First-principles data

We ran B3LYP on cubic boron antimonide (on the r2SCAN structure) and found that its calculated least direct gap is 3.76 eV.

When Ag<sub>2</sub>GeS<sub>3</sub> (space group Cmc2<sub>1</sub>) (on the r2SCAN structure) is calculated with HSE06, the calculated least direct gap is 1.80 eV. Experiment gives it a smallest direct gap of 2.13 eV (powder, UV-vis diffuse reflectance).

When orthorhombic tin monosulfide (space group Pnma) is calculated with SCAN, the calculated least direct gap is 1.39 eV. When it is measured, the smallest direct gap is 1.39 eV (alpha-SnS, orthorhombic Pnma, single crystal, 27 K, spectroscopic ellipsometry).

When cubic strontium titanate is calculated with PBE0, the calculated least direct gap is 4.46 eV. Experimentally, it has a smallest direct gap of 3.75 eV (perovskite, ellipsometry).

When ammonium chloride (space group P-43m) is calculated with HSEsol, the calculated least direct gap is 6.53 eV.

When BiCdO<sub>2</sub>Cl (space group P2<sub>1</sub>/m) is calculated with revPBE+D3, the calculated least direct gap is 3.14 eV.

We ran PBE0 on fluorite thorium dioxide (on the r2SCAN structure) and found that its calculated least direct gap is 6.96 eV. Measurements on it find a band gap of 5.75 eV.

We ran G0W0 from r2SCAN on K<sub>2</sub>CuNbS<sub>4</sub> (potassium copper niobium sulfide) (space group Fddd) (on the r2SCAN+rVV10 structure) and found that its calculated least direct gap is 3.47 eV.